Computed values

Calculations on CSi7 [P-4m2, No. 115] (under uniaxial strain of +3% in the [110] direction) with DFT-PBEsol yield a computed band gap of 0.00 eV.
With DFT (LDA), we obtain for Cr2FePtNi2 [P4mm, No. 99] an electronic density of states near the Fermi level (within about 0.2 eV) of 1.132 states/eV per atom, a DOS spin polarization near EF of -8.45 % and a largest local spin magnetic moment μ_spin of 2.409 μ_B.
With DFT-r2SCAN, we obtain for Al3Se2S [C2/c, No. 15] an electronic density of states near the Fermi level (within about 0.4 eV) of 0.370 states/eV per atom and a ΔE relative to the Immm configuration of 0.594 meV/atom.
When MgGeO3 (C2/c) at ambient pressure is measured, the volume is 10.88 Å³/atom (293 K, diffraction). With DFT-HSE06, we obtain for post-perovskite MgGeO3 [Cmcm] (at 8 GPa) an average volume per atom of 8.7 Å3/atom.
With DFT-r2SCAN, we obtain for La3Cu2Ga2 [C2/m, No. 12] a unit cell dimension a of 11.22 Å, a b-axis length of 4.487 Å, a c lattice constant of 7.424 Å, a density of 6.503 g cm⁻³, an average nearest-neighbor distance ⟨dNN⟩ of 2.767 Å and a lattice angle β of the conventional cell of 111.0 deg.
With DFT-PBEsol, we obtain for IrCu11 [P-62m] (+3% biaxial strain in the (11-20) plane) an electronic density of states near the Fermi level (within about 0.4 eV) of 0.442 states/eV per atom, an E_strained − E_unstrained of 14.38 meV/atom and a mean in-plane normal stress in the tension-positive convention of 6.833 GPa.
Calculations on PbCdS2 [I-42d, No. 122] with r2SCANh yield a computed band gap of 2.34 eV.
With rVV10+SOC, we obtain for Pt2VS6 [C2/m] a total magnetic moment per atom of 0.11 Bohr magnetons per atom.
With DFT-PBEsol, we obtain for Ca2FeTaO6 [P4/mmm, No. 123] (remark: doubtful) a ΔEf of -2.63 eV/atom.
With SevenNet-l3i5+D3(BJ) (machine-learned potential), we obtain for ScBi3Sb2Te9 [P3m1, No. 156] an average volume per atom of 32.1 Å3/atom.
Calculations on 4H-elemental silver [P63/mmc, No. 194] with SCC-DFTB (tight binding) yield an electronic density of states near the Fermi level (within about 0.2 eV) of 0.342 states/eV per atom and a Fermi-surface average of vF of 11.54 10⁵ m/s.
Calculations on ZrTaSTe3 [P3m1, No. 156] (-1.5% (0001) biaxial strain) with HSE06+D3(BJ) yield a computed band gap of 0.00 eV.
With r2SCAN+D3(BJ), we obtain for HfZr2S3Se3 [R3] a threshold energy for strong absorption (10 per micrometer) of 1.837 eV, an optical reflectance for 589 nm light of 44.08 %, a refractive index at 589 nm of 4.400, an imaginary part of the refractive index at 589 nm of 1.521, a refractive index at 193 nm of 2.010 and an imaginary part of the refractive index at 193 nm of 2.110.
Calculations on Ta2Pt [I4/mcm, No. 140] with EAM (force field) (remark: without LO-TO splitting) yield a highest Γ-point phonon frequency of 189 cm⁻¹.
When BaTi2O5 (C2) is measured, the volume is 12.70 Å³/atom (293 K, diffraction). Calculations on BaTi2O5 (barium dititanate) [Pnma, No. 62] with MACE-MPA-0 (machine-learned potential) yield an average volume per atom of 14.3 Å3/atom.
Calculations on Y3Ni2MnAl3 [P-62m, No. 189] with WC yield a computed band gap of 0.00 eV.
Calculations on Ga6TeSSe [Cm] with DFT-PBEsol yield an electronic density of states near the Fermi level (within about 0.2 eV) of 0.301 states/eV per atom.
With PET-OMat-S (machine-learned potential), we obtain for Sc3FeIn [Pm-3m] (remark: without LO-TO splitting) a highest Γ-point phonon frequency of 244 cm⁻¹.
Calculations on Zr4Ag3Au5 [I4mm, No. 107] with EAM (force field) (remark: doubtful: it relaxed to a cell whose proportions differ from the given one's by over 8%) yield a single-crystal elastic constant C11 of 182.6 GPa, a single-crystal elastic constant C12 of 63.45 GPa, a single-crystal elastic constant C13 of 119.8 GPa, a single-crystal elastic constant C33 of 132.0 GPa and a single-crystal elastic constant C44 of 51.23 GPa.
With DFT (LDA), we obtain for PbMgSn2Te4 [Cmmm, No. 65] a ΔEf of -0.46 eV/atom.
With PET-OMat-S (machine-learned potential), we obtain for V2TiSi2C5 [P3m1, No. 156] an isotropic shear modulus μ (Hill approximation) of 61.89 GPa, a Young's modulus E in the Hill approximation of 167.1 GPa, a single-crystal elastic constant C11 of 315.6 GPa, a single-crystal elastic constant C12 of 116.0 GPa, a single-crystal elastic constant C13 of 122.0 GPa and a single-crystal elastic constant C33 of 319.9 GPa.
Calculations on CuIn3Sb2S2 [P-4m2, No. 115] with SG4 yield a ΔEf of -0.14 eV/atom.
With MACE-MPA-0 (machine-learned potential), we obtain for Nb3GaN [Cmcm, No. 63] (-1.6% (001) biaxial strain) an average volume per atom of 14.2 Å3/atom.
Calculations on BC2V6 [R-3, No. 148] (+1% (0001) biaxial strain) with DFT-r2SCAN yield a unit cell dimension a of 5.068 Å, a c lattice constant of 13.55 Å, a density of 5.629 g cm⁻³, an average nearest-neighbor distance ⟨dNN⟩ of 2.042 Å, a d_min(B–first shell) of 2.081 Å and a maximum distance from B to its first-shell neighbors of 2.081 Å.
With Tersoff (force field), we obtain for GeSi5 [P-3m1, No. 164] (under uniaxial strain of -1% in the [0001] direction) a lowest optical-branch frequency at the BZ center (negative for an imaginary mode) of 63.04 cm⁻¹.
Calculations on RuCuAl4 [C2/m, No. 12] with DFT-HSE06 (remark: doubtful: it includes the strain energy of another functional's geometry) yield a ΔEf of -0.45 eV/atom.
With DFT-r2SCAN, we obtain for Sr3V2Se7 [I4/mmm, No. 139] (pressurized to 4.5 GPa) an electronic density of states near the Fermi level (within about 0.4 eV) of 0.556 states/eV per atom, a DOS spin polarization near EF of 70.27 % and a largest local spin magnetic moment μ_spin of 1.389 μ_B.
With DFT-r2SCAN, we obtain for Y3O [P6322, No. 182] an average volume per atom of 23.4 Å3/atom.
With DFT-r2SCAN, we obtain for V3B4 [Immm] (+1.5% uniaxial strain along [001]) an electronic density of states near the Fermi level (within about 0.2 eV) of 0.390 states/eV per atom, an E_strained − E_unstrained of 3.630 meV/atom and a uniaxial stress σ (positive in tension) of 9.078 GPa.
Calculations on Ti4NbN4 [I4/m] with DFT-r2SCAN yield a ΔEf of -1.72 eV/atom.
Calculations on orthorhombic silicon disulfide (-3% (010) biaxial strain) with rev-vdW-DF2 yield a 50th-percentile optical transition energy of 7.016 eV, an E_strained − E_unstrained of 8.989 meV/atom and a mean in-plane normal stress in the tension-positive convention of -1.952 GPa.
With DFT (LDA), we obtain for KAlSe2 [I-42d, No. 122] an average volume per atom of 26.8 Å3/atom.